[r2SCAN0] L21 Pd2ZrAl: atomic volume = 16.4 Å³ per atom
[r2SCAN+D3] B4 O7 Pb1 [#31]: a-axis lattice constant = 10.821 Å, b lattice parameter = 4.447 Å, cell length c = 4.236 Å; vs expt.: a = 10.86, b = 4.463, c = 4.251 Å (293 K, diffraction, on the paper's own axes)
[optB88-vdW] Heusler Ru2MnGe: E_form = -0.21 eV per atom
[GGA-PBE] Cl5 Hg7 In1 S6 [#2]: calculated minimum direct energy gap = 1.51 eV